La2YBiTe2 [Imm2], +1.2% axial strain in the [001] direction by PET-OMat-S (machine-learned potential) => volume 33.5 Å³ per atom
Pb3AsClBr2 [P4/mmm] by PET-OMat-S (machine-learned potential) => volume 33.7 Å³ per atom
Ti7Ni [I4/mmm] by r2SCAN meta-GGA => volume 16.1 Å³ per atom
D022 VPt3 [I4/mmm], -1.5% (100) biaxial strain by r2SCAN meta-GGA => volume 14.6 Å³ per atom [observed: unstrained VPt3 (I4/mmm): volume = 14.36 Å³/atom (diffraction)]
LaAgO3 [Ama2] by SevenNet-l3i5 (machine-learned potential) => volume 15.5 Å³ per atom
ZrHf4Co [P4/mmm] by DFT (PBEsol) => volume 19.4 Å³ per atom
Ga5Al2P3Sb4 [R3m] by r2SCAN meta-GGA => volume 25.1 Å³ per atom
NbMo3Se6Te2 [P3m1], pressurized to 4 GPa by rev-vdW-DF2 => volume 20.4 Å³ per atom